First-principles data

Zn2Si2As3P in C2 / PET-OMAD-S (machine-learned potential) / incompressibility: 76 GPa
silver(I) arsenate in P-43n / DFT (LDA) / V/N: 14 Å³ per atom; vs measured: volume = 14.31 Å³/atom (diffraction)
ScIn2N3 in Cc, Pb atom occupying an In lattice site (site 2 of 2), 1 of 12 replaced / DFT-PBEsol / calculated widest DOS gap near the Fermi level EF: 1.061 eV / calculated ε(lowest unoccupied) − ε(highest occupied): 0.000 eV
TiVC in I-4m2, (100) surface, 4.1 Å film / hybrid DFT (HSE06) (remark: doubtful: it includes the strain energy of another functional's geometry) / E_surf: 2.1 J m-2
TiZr2TaSe8 in C2/m, neutral missing Se atom (site 4 of 4), 24 atoms per supercell / optB88-vdW / DOS within ~0.4 eV of EF: 0.565 states/eV per atom
TaRuCu in I4mm, Mn atom occupying a Ru lattice site, 1 of 9 replaced / DFT (r2SCAN) / unit cell dimension a: 3.227 Å / c-axis lattice parameter: 8.271 Å / ⟨d⟩ from the doped site to its 10 NNs: 2.652 Å / atomic volume change ΔΩ/Ω0: -0.816 %
Y6ScInN8 in P2/m, Si atom occupying a N lattice site (site 3 of 4), 1 of 16 replaced / hybrid DFT (HSE06) / calculated widest DOS gap near the Fermi level EF: 0.535 eV / calculated ε(lowest unoccupied) − ε(highest occupied): 0.535 eV / net spin magnetic moment per cell: 1 Bohr magnetons / maximum atom-resolved spin moment: 0.275 Bohr magnetons
MoCuAl4 in P4/mmm, Fe atom occupying a Cu lattice site, 1 of 4 replaced / hybrid DFT (HSE06) / DOS within ~0.4 eV of EF: 0.411 states/eV per atom / spin polarization P close to the Fermi level: -6.71 % / net spin magnetic moment per cell: 4.219 Bohr magnetons / maximum atom-resolved spin moment: 2.370 Bohr magnetons
In3Al3B2N8 in Cmm2, Cd atom occupying an In lattice site (site 2 of 2), 1 of 6 replaced / DFT (LDA) / calculated widest DOS gap near the Fermi level EF: 1.093 eV / calculated ε(lowest unoccupied) − ε(highest occupied): 0.000 eV
V13W3 in Amm2, Ti substituting for W (next to 12 V and 2 W), 1 in 6 / r2SCAN+SOC / ΔE_sub: 0.4 eV
Pt2Si in I4/mmm / optB86b-vdW (remark: doubtful) / DOS within ~0.4 eV of EF: 0.275 states/eV per atom
AuRhO2(10-10) slab in P6_3/mmc, 10.6 Å thick / HISS+SOC / EA: 4.0 eV
Sr2MnAsO6 in I4/m, Br atom occupying an O lattice site (site 1 of 2), 1 of 24 replaced / DFT (r2SCAN) / net spin magnetic moment per cell: 17 Bohr magnetons / maximum atom-resolved spin moment: 3.695 Bohr magnetons
Sn2GeSi in P2_1/m / LAK (remark: doubtful: it includes the strain energy of another functional's geometry) / formation energy from the elements: 0.1 eV atom⁻¹
Cs2PdAuO4 in Amm2, (010) surface, 13.0 Å film / r2SCAN+D3(BJ) / DOS within ~0.2 eV of EF: 0.727 states/eV per atom
zinc oxide in F-43m, As atom occupying an O lattice site, 1 of 16 replaced / DFT (r2SCAN) / net spin magnetic moment per cell: 1 Bohr magnetons / maximum atom-resolved spin moment: 0.257 Bohr magnetons
Zr3PdCu2Al3 in P31m, neutral Zr-on-Al antisite, 27 atoms per supercell / DFT (r2SCAN) / mean radial displacement of the defect's first coordination shell (positive outward): 0.063 Å / largest host-atom relaxation distance: 0.126 Å
TiWMn4 in F-43m, Zr atom occupying a Ti lattice site, 1 of 4 replaced / DFT (r2SCAN) / unit cell dimension a: 6.683 Å / ⟨d⟩ from the doped site to its 16 NNs: 2.844 Å / atomic volume change ΔΩ/Ω0: 1.706 %
Rb3WO3F3 in R3, N atom occupying an O lattice site, 1 of 9 replaced / MS1 / net spin magnetic moment per cell: 1.002 Bohr magnetons
HfTi2SiO8(010) slab in Cmm2, 9.7 Å thick / hybrid DFT (HSE06) / average nearest-neighbor distance ⟨dNN⟩: 1.843 Å / extent of the slab's atomic coordinates along the surface normal: 8.782 Å / shortest interatomic contact: 1.739 Å
Co2Pd2Ni5 in C2/m / hybrid DFT (HSE06) (remark: doubtful: it relaxed to a cell whose proportions differ from the given one's by over 8%) / DOS within ~0.4 eV of EF: 0.273 states/eV per atom / spin polarization P close to the Fermi level: -20.15 % / maximum atom-resolved spin moment: 2.349 Bohr magnetons
Co3Pd, (0001)-oriented slab, ≈8-Å-thick layer / PBEsol+SOC / work function: 5.1 eV
Ti3MoGe8 in Pm / DFT (r2SCAN) / R(589 nm): 47.77 % / refractive index at 589 nm: 3.981 / imaginary part of the refractive index at 589 nm: 2.383 / refractive index at 193 nm: 1.343 / imaginary part of the refractive index at 193 nm: 2.957
K3GeSe3 in C2/m / DFT (r2SCAN) / unit cell dimension a: 9.088 Å / b-axis lattice constant: 12.90 Å / c-axis lattice parameter: 8.470 Å
Ca2AsH in Cmcm, neutral H vacancy, 32-atom cell, from the pure elements / DFT-PBEsol / formation energy E_f: 1.3 eV
TiMnRhCo in F-43m, (110) surface, 8.4 Å film / AM05 (remark: doubtful) / DOS within ~0.2 eV of EF: 0.704 states/eV per atom / spin polarization P close to the Fermi level: -1.92 % / maximum atom-resolved spin moment: 3.767 Bohr magnetons
MgB2C2(001) slab in Pnnm, 6.9 Å thick / DFT-PBEsol / ionisation energy: 5.0 eV
Hf2PtSe3Te3, sheet / optB86b-vdW / EA: 4.6 eV
Li7TaO6 in R3, Si substituting for Li (site 3 of 3), 3.57% Si / r2SCAN+rVV10 / net spin magnetic moment per cell: 1 Bohr magnetons
Hf2CSe in R3m / hybrid DFT (HSE06) (remark: doubtful: it includes the strain energy of another functional's geometry) / formation energy from the elements: -1.3 eV atom⁻¹
TiNbMo in P3m1, W substituting for Mo, 1 in 9 / hybrid DFT (HSE06) / DOS within ~0.4 eV of EF: 0.847 states/eV per atom
CaSi3 in I4/mmm / DFT (LDA) / DOS within ~0.4 eV of EF: 0.338 states/eV per atom